Simulation summary

Yb3Pt4 (R-3), Va(Pt)^{0} center (site 1 of 3), 28-atom cell
functional: DFT-r2SCAN
remark: doubtful: the average over energy may be far from the value at the Fermi level itself, and can even change the other way
density of states within about 0.4 eV of the Fermi level: 6.791 states/eV per atom

Zr2TiGeO8 (Cmmm), P(O) center (next to 1 Ge and 2 Zr), 1 in 32
functional: r2SCAN+D3(BJ)
net spin moment of the cell: 1 μB
largest spin moment on one atom: 0.415 μB

Ba6AlIn3O12 (Amm2)
functional: r2SCANh
remark: doubtful: it includes the strain energy of another functional's geometry
energy of mixing from Ba3In2O6 and Ba3Al2O6 in the I4/mmm structure: 4.816 meV/atom

ZrTiPd2 (P4/mmm), (110) surface, 6.5 Å film
functional: HSEsol
density of states within about 0.2 eV of the Fermi level: 0.601 states/eV per atom

PtSbAs (P21/c)
functional: PET-OMAD-S (machine-learned potential)
volume: 21.0 Å³/atom

Mn2FeTaO6 (R3), Mn(Fe)^{0} center, 40-atom cell
functional: DFT-PBEsol
calculated gap between filled and empty levels: 0.016 eV

Nb5Mo5Si6 (P1), N(i)^{0} center, 32-atom cell
functional: BEEF-vdW
density of states within about 0.4 eV of the Fermi level: 0.599 states/eV per atom

YTaN2O (Pmc2_1), Va(N)^{0} center (site 1 of 2), 40-atom cell, from the pure elements
functional: r2SCAN+rVV10
defect formation energy: 3.77 eV

TaNi6Cu5 (P2/m), (001) surface, 12.2 Å film
functional: DFT-r2SCAN
work function: 4.84 eV

Pb2Bi2Se5 (P-3m1)
functional: rev-vdW-DF2
calculated widest gap near the Fermi level: 0.348 eV
calculated gap between filled and empty levels: 0.348 eV

Ir3Co(11-20) (R-3m), 8.0 Å film
functional: DFT-HSE06
remark: doubtful: it includes the strain energy of another functional's geometry
surface energy: 2.97 J/m2

SrCrF6 (R-3m), (11-20) surface, 10.7 Å film
functional: DFT-r2SCAN
remark: doubtful: two programs disagree under PBEsol
net moment: 0.25 μB/atom

ordered Mg0.4Cd0.4Hg0.2Te (C2), Va(Te)^{0} center (next to 2 Cd and 2 Mg), 30-atom cell, from the pure elements
functional: DFT-r2SCAN
defect formation energy: 3.09 eV

ScGe3 (Cmcm), neutral Sc vacancy, 32-atom cell, Ge-rich
functional: PET-OMat-S (machine-learned potential)
defect formation energy: 1.46 eV

Ti13Ni2 (P-1), Mo(Ti) center (next to 3 Ni and 11 Ti), 7.69% Mo
functional: DFT-PBEsol
density of states within about 0.4 eV of the Fermi level: 1.344 states/eV per atom

ZnBr2 (zinc(II) bromide) (P4_2/nmc), Bi(Zn) center, 1 in 8
functional: DFT (LDA)
net spin moment of the cell: 1 μB
largest spin moment on one atom: 0.296 μB

CaCuAl (I4/mmm), Al(i)^{0} center, 30-atom cell
functional: DFT-r2SCAN
largest shift of a host atom: 1.081 Å

ordered In0.5Ga0.5Sn (P4/mmm)
functional: HSEsol
remark: doubtful: the k-mesh, or the interpolation on it, may be too coarse
density of states within about 0.4 eV of the Fermi level: 0.350 states/eV per atom

Sr2Zn4AlSn3 (P-4m2), La(Sr) center, 1 in 8
functional: DFT-PBEsol
substitution energy: -0.38 eV

InAsF6(11-20) (R-3), 11.4 Å film
functional: DFT-r2SCAN
surface energy: 0.10 J/m2

Y5Ir4Ni (P4/mmm), (110) surface, 9.4 Å film
functional: HISS
calculated band gap: 0.00 eV

ordered PdTeSe0.5S0.5 (P3m1)
functional: rVV10
lowest optical phonon at the zone centre (negative if imaginary): 39.71 cm⁻¹

Ag4Cu3(1 0 0) (I4mm), 5.6 Å film
functional: HISS
remark: doubtful: the cells may differ in a second way, such as a distortion that only some of them made, so their differences needn't come from the stated change
work function: 4.35 eV

PdNiZnIn (F-43m)
functional: DFT-r2SCAN
lattice constant a: 6.168 Å
density: 9.773 g/cm³
mean distance to the nearest neighbour: 2.671 Å
shortest distance between two atoms: 2.671 Å

TaPt2S2Se4 (Cm)
functional: HSE06+D3(BJ)
density of states within about 0.4 eV of the Fermi level: 0.311 states/eV per atom

ordered Mg0.5Cd0.5I2 (P2/m)
functional: HSE06+D3
lattice constant a: 7.314 Å
lattice constant b: 4.213 Å
lattice constant c: 7.511 Å
density: 4.890 g/cm³
mean distance to the nearest neighbour: 2.938 Å
β of the conventional cell: 109.0 °

Mg3Rh2Zn4 (C2/m), (100) surface, 8.3 Å film
functional: DFT-PBEsol
work function: 3.87 eV

CuZnAs (P6_3mc)
functional: DFT-r2SCAN
calculated band gap: 0.00 eV

half-Heusler LiZnAs (F-43m), (110) surface, 4.2 Å film
functional: rev-vdW-DF2
ionization energy: 4.31 eV

Sc3Zr5N8 (R-3m), O(N) center (next to 3 Sc and 3 Zr), 1 in 16
functional: DFT-r2SCAN
lattice constant a: 6.433 Å
lattice constant c: 15.78 Å
mean distance from the doped site to its 6 nearest neighbours: 2.322 Å
change in volume per atom: -0.084 %

Mg2Cu3Zn (P6_3/mmc), Zn(Cu)^{0} center, 36-atom cell, from the pure elements
functional: DFT-HSE06
remark: doubtful: it includes the strain energy of another functional's geometry
defect formation energy: -0.11 eV

SnO2 (tin(IV) oxide) (Fd-3m), (0 0 1) slab, 4.5 Å film
functional: LAK
ionization energy: 6.59 eV
expt.: SnO2 (rutile, P42/mnm): ionisation energy = 8.5 eV